DFT results

| formula | symmetry | system | experiment | functional | cell volume per atom [Å³ per atom] |
|---|---|---|---|---|---|
| Ge3Si | P-4m2 | +1.5% biaxial strain in the (001) plane | - | MACE-MPA-0 (machine-learned potential) | 22.8 |
| zinc-blende ZnSe | F-43m | at 0.5 GPa | ZnSe (F-43m) at ambient pressure: volume = 22.76 Å³/atom (diffraction) | Stillinger-Weber (force field) | 22.6 |
| rock-salt BaS | Fm-3m, cubic | - | volume = 32.58 Å³/atom (diffraction) | LDA | 31.0 |
| cubic HfPtSi | F-43m, cubic | +0.75% biaxial strain in the (111) plane | unstrained HfPtSi (Pnma): volume = 15.91 Å³/atom (diffraction) | vdW-DF-cx | 18.8 |
| ZrTiO4 | I-4m2 | - | - | PBEsol | 12.8 |
| perovskite KZnF3 | Pm-3m | at 6 GPa | KZnF3 (Pm-3m) at ambient pressure: volume = 13.29 Å³/atom (diffraction) | PBEsol | 12.5 |
| zinc-blende Sn$_{0.5}$Ge$_{0.5}$ | - | - | - | GFN1-xTB (tight binding) | 28.3 |
| cubic ordered Ta$_{0.25}$Nb$_{0.75}$C | Pm-3m, cubic | - | - | PBEsol | 11.0 |
| zinc-blende CdTe | F-43m | -1.2% biaxial strain in the (001) plane | unstrained CdTe (F-43m): volume = 34.01 Å³/atom (diffraction) | r2SCAN | 34.7 |
| rhombohedral InF$_3$ | R-3c, rhombohedral | - | volume = 15.19 Å³/atom (diffraction) | PET-OMat-S (machine-learned potential) | 16.2 |
| B1 LiF | - | +2% biaxial strain in the (111) plane | unstrained LiF (Fm-3m): volume = 8.17 Å³/atom (diffraction) | WC | 8.6 |
| cubic HfOs | Pm-3m, cubic | - | volume = 16.99 Å³/atom (diffraction) | PBEsol | 16.8 |
| rock-salt CaSe | Fm-3m, cubic | - | - | PET-OMAD-S (machine-learned potential) | 25.3 |
| tetragonal ordered Cd$_{0.5}$Zn$_{0.5}$Se | P-4m2, tetragonal | -1% uniaxial strain along [001] | - | PBEsol | 25.1 |
| AlPO4 | I-4 | - | AlPO4 (P3221): volume = 12.88 Å³/atom (298 K, diffraction) | PBEsol | 15.8 |
| LiInO2 | I41/amd | - | - | PBEsol | 10.9 |
| α-MgH2 | P42/mnm | +0.5% uniaxial strain along [110] | unstrained MgH2 (P42/mnm): volume = 10.27 Å³/atom (diffraction) | PBEsol | 10.1 |
| trigonal LaAl$_2$Ge$_2$ | P-3m1, trigonal | - | volume = 22.43 Å³/atom (diffraction) | PET-OMat-S (machine-learned potential) | 22.8 |
| tetragonal RuWN | P4/nmm, tetragonal | - | - | PBE | 11.6 |
| 3C-GaP | - | - | volume = 20.24 Å³/atom (diffraction) | PBE | 20.9 |
| zinc-blende Si$_{0.5}$Ge$_{0.5}$ | F-43m, cubic | +1% biaxial strain in the (001) plane | - | BLYP | 23.4 |
| w-BN | - | at 3 GPa | BN (F-43m) at ambient pressure: volume = 5.91 Å³/atom (diffraction) | non-SCC DFTB (tight binding) | 6.3 |
| rock-salt BP | - | - | BP (F-43m): volume = 11.68 Å³/atom (diffraction) | PBEsol | 9.9 |
| Sr3Ga3SiGe2H3 | R3 | - | - | PBEsol | 18.4 |